Calculated properties

Task: estimate the r2SCAN result for Hf2Cu2GaSiAs2 (space group P-4m2).
Answer: density 9.464 g/cm^3, average distance from each atom to its closest neighbor 2.588 angstrom, length of lattice vector a 3.655 angstrom, cell length c 9.608 angstrom and mean Ga-site bond distance (CN = 8) 2.716 angstrom

Q: What does r2SCAN give for Ti2ZrSiGe5 (space group C2)?
A: The density is 6.530 g/cm^3, the average distance from each atom to its closest neighbor is 2.675 angstrom, the length of lattice vector a is 4.999 angstrom, the lattice parameter b is 8.593 angstrom, the cell length c is 6.846 angstrom and the interaxial angle β in the conventional cell is 90.10 deg.

When TiRu (Pm-3m) is measured, a = 3.06 Å.
Task: estimate the PBEsol result for B2 TiRu.
Answer: density 8.761 g/cm^3, average distance from each atom to its closest neighbor 2.637 angstrom, length of lattice vector a 3.045 angstrom and mean Ru-site bond distance (CN = 8) 2.637 angstrom

Q: What does r2SCAN give for Al5N4As (space group R-3m)?
A: The density is 4.308 g/cm^3, the average distance from each atom to its closest neighbor is 2.111 angstrom, the length of lattice vector a is 2.867 angstrom, the cell length c is 43.19 angstrom and the mean N-site bond distance (CN = 6) is 2.029 angstrom.

Task: estimate the r2SCAN result for RuPd2Si4 (space group R-3m).
Answer: density 6.542 g/cm^3, average distance from each atom to its closest neighbor 2.443 angstrom, length of lattice vector a 3.704 angstrom, cell length c 27.31 angstrom and mean Pd-site bond distance (CN = 8) 2.558 angstrom

Q: What does r2SCAN give for HfNi6Al (space group Amm2)?
A: The density is 9.834 g/cm^3, the average distance from each atom to its closest neighbor is 2.491 angstrom, the length of lattice vector a is 7.211 angstrom, the lattice parameter b is 5.112 angstrom, the cell length c is 15.33 angstrom and the mean Ni-site bond distance (CN = 12) is 2.554 angstrom.

In experiments on HfAu2 (I4/mmm), a = 3.527, c = 8.663 Å (MoSi2 type).
Q: What does PBEsol give for HfAu2 (space group I4/mmm)?
A: The density is 17.74 g/cm^3, the average distance from each atom to its closest neighbor is 2.870 angstrom, the length of lattice vector a is 3.519 angstrom, the cell length c is 8.651 angstrom and the mean Hf-site bond distance (CN = 12) is 2.986 angstrom.

Task: estimate the PBEsol result for CsCl-type MnPd ((001) biaxial strain, ε = -2.4%) (remark: not the ground state).
Answer: density 9.221 g/cm^3, average distance from each atom to its closest neighbor 2.666 angstrom, minimum distance from Mn to its nearest neighbors 2.666 angstrom, largest Mn–ligand distance in the first coordination shell 2.666 angstrom and strain along the (001) plane normal 5.526 %

Task: estimate the r2SCAN result for Ba3Nb2ZrO9 (space group P-3m1).
Answer: density 6.526 g/cm^3, average distance from each atom to its closest neighbor 2.223 angstrom, length of lattice vector a 5.847 angstrom, cell length c 7.158 angstrom and mean Zr-site bond distance (CN = 6) 2.112 angstrom

Q: What does PBEsol give for SnGe2SiTe8 (space group P-4)?
A: The density is 5.462 g/cm^3, the average distance from each atom to its closest neighbor is 2.581 angstrom, the length of lattice vector a is 6.047 angstrom, the cell length c is 10.92 angstrom and the mean Te-site bond distance (CN = 2) is 2.626 angstrom.

Q: What does r2SCAN give for CrMn2 (space group Fd-3m)?
A: The density is 8.151 g/cm^3, the average distance from each atom to its closest neighbor is 2.398 angstrom, the length of lattice vector a is 6.414 angstrom and the mean Cr-site bond distance (CN = 16) is 2.689 angstrom.

Q: What does r²SCAN+D3(BJ) give for VMo3SSe7 (space group Pm)?
A: The density is 6.406 g/cm^3, the average distance from each atom to its closest neighbor is 2.472 angstrom, the length of lattice vector a is 5.698 angstrom, the lattice parameter b is 3.287 angstrom, the cell length c is 12.78 angstrom and the interaxial angle β in the conventional cell is 90.27 deg.